formula & symmetry & system & theory & result & experiment \\
\hline
TaNb2WS8 & P-6m2 & P substituting for S (site 3 of 4), 1 in 32 & rVV10 & substitution energy 2.05 eV & - \\
monoclinic intermetallic Ca2Zn3In & #8 & - & DFT-PBEsol & calculated band gap 0.00 eV & - \\
monoclinic Ba2Pd6BSb & #12 & neutral Ba vacancy defect (v_{Ba}), supercell size: 30 atoms & r2SCAN+SOC & density of states within about 0.4 eV of the Fermi level 0.474 states/eV per atom & - \\
rhombohedral Pb2SeTe & #160 & - & SCAN & calculated widest gap near the Fermi level 1.099 eV; calculated gap between filled and empty levels 1.099 eV & PbSe0.5Te0.5 (alloy, Fm-3m): band gap 0.3 eV (300 K, optical gap) \\
CaMnNiP2 & I-4m2 & (100) surface, 5.7 Å film & DFT-r2SCAN & density of states within about 0.2 eV of the Fermi level 0.403 states/eV per atom; spin polarisation near the Fermi level -27.85 %; largest spin moment on one atom 3.589 μB & - \\
HfZr5AlAs2 & Amm2 & - & PET-OMat-S (machine-learned potential) & shear modulus (Hill average) 51.34 GPa; Young's modulus (Hill average) 134.1 GPa; highest zone-centre vibration of the computed cell 416.4 cm⁻¹; energy of mixing from Zr6AlAs2 and Hf6AlAs2 in the P-62m structure 15.31 meV/atom; Poisson's ratio (Hill average) 0.306; longitudinal speed of sound in a polycrystal 4.995 km/s & - \\
Hf2SnGeO8 & P2/m & neutral O vacancy (next to 1 Ge and 2 Hf), 24-atom cell & DD-RSH-CAM+SOC & calculated widest gap near the Fermi level 3.416 eV; calculated gap between filled and empty levels 3.416 eV & - \\
monoclinic neptunium disilicide & #15 & neutral Np vacancy defect (v_{Np}), supercell size: 24 atoms & DFT-PBEsol & density of states within about 0.4 eV of the Fermi level 1.812 states/eV per atom; spin polarisation near the Fermi level 8.13 %; net spin moment of the cell 3.897 μB; largest spin moment on one atom 3.364 μB & - \\